Computed values

Compound, Space group, Case, Method, Remark, Result, measured
Cs2WBr6, Fm-3m, -, r2SCAN+rVV10, -, computed least direct gap 0.21 eV, -
Pd2FeSn, Fm-3m, -, r²SCAN, the magnetic order is undecided, net magnetic moment 0.85 μB/atom, -
Sr2InN, Cmcm, -, "r2SCAN+rVV10, from the Fermi surface", -, mean plasma frequency 2.51 eV, -
CoMoN2, P63/mmc, NM calculation, r²SCAN, -, computed band gap 0.00 eV, -
YRh3H, Pm-3m, -, anisotropic Eliashberg theory in r2SCAN, -, superconducting temperature by anisotropic Eliashberg theory in r2SCAN 6.0 K, -
Y2PI2, P-3m1, -, "phonons alone in r2SCAN, at 300 K", -, mean free path of electrons at 300 K in r2SCAN 9.2 nm, -
10H-PbI2, P3m1, -, r2SCAN+rVV10, -, volume 42.5 Å³/atom, PbI2 (R-3m): volume = 41.84 Å³/atom (diffraction)
Hf4CN3, R-3m, -, r²SCAN, -, formation energy -1.72 eV/atom, -
CaPbTe2, P4/mmm, -, r2SCAN+rVV10, -, volume 33.2 Å³/atom, -
HfTiO, P3m1, -, GGA-PBEsol, -, phonon-limited resistivity at 300 K 22.5 μΩ cm, -
InI3, R-3, -, r2SCAN+rVV10, -, field gradient Vzz at I -43.01 10²¹ V/m²; asymmetry η of the gradient at I 0.30; frequency of ¹²⁷I's highest NQR line 211.1 MHz, -
Li2YS2, P-3m1, -, "r2SCAN+rVV10, for the best-conducting or the mean polarisation", -, photon energy at which transitions between bands give an ε2 of 1 for the best-conducting or the mean polarisation 0.80 eV; energy of the lowest plasmon for the best-conducting or the mean polarisation 2.25 eV, -
Li2GeWO6, R3, -, "PBEsol, of the electrons alone, at long wavelengths", -, refractive index 2.304; birefringence 0.052, -
YHSe, P63/mmc, -, HSE, -, computed band gap 2.72 eV, -
ZrNF, R-3m, -, r2SCAN+D4, without LO-TO splitting, highest zone-center phonon frequency 652 cm-1, -
NaAsH2, C2, -, r2SCAN+rVV10, -, formation energy -0.20 eV/atom, -
ZrCuGa2, P4/mmm, -, "r2SCAN, from the Fermi surface", -, mean plasma frequency 5.04 eV, -
SnNb5Se8, C2/m, -, r²SCAN, -, formation energy -0.85 eV/atom, -
CaPt2Si2, I4/mmm, "wavelength: 633, thickness: 10", "PBEsol, for the best-conducting or the mean polarisation", -, energy of the lowest plasmon for the best-conducting or the mean polarisation 18.06 eV, -
CsMoAsO6, Ima2, -, r2SCAN with independent particles and HSE06's gap, -, electronic permittivity by independent particles 4.78; Abbe number 14.1; spread of the onset of absorption between polarisations 0.19 eV; limiting solar efficiency of a film 500 nm thick 1.1 %; absorption coefficient at 589 nm 0.00 per μm, -
BaLa3Bi4, Pm-3m, -, linear response in r2SCAN, -, electron-phonon coupling λ in r2SCAN 0.28, -
RbLiS, P4/nmm, -, derived from HSE06 and from r2SCAN's bands with HSE06's correction to the gap (with spin-orbit coupling), -, computed band gap with spin-orbit coupling 3.80 eV, -
Sc2IrPd, Fm-3m, -, GGA-PBEsol, -, phonon-limited resistivity at 300 K along the best direction 6.48 μΩ cm; ratio of the highest to the lowest resistivity by direction 1.00; phonon-limited resistivity at 77 K by Ziman's formula 1.09 μΩ cm; rise of the phonon-limited resistivity with temperature at 300 K 0.36 % per K; Drude lifetime of the electrons at 300 K 22.9 fs; plasma energy in PBEsol 5.74 eV, -
Mg2PdH6, Fm-3m, -, r²SCAN, -, formation energy -0.03 eV/atom, -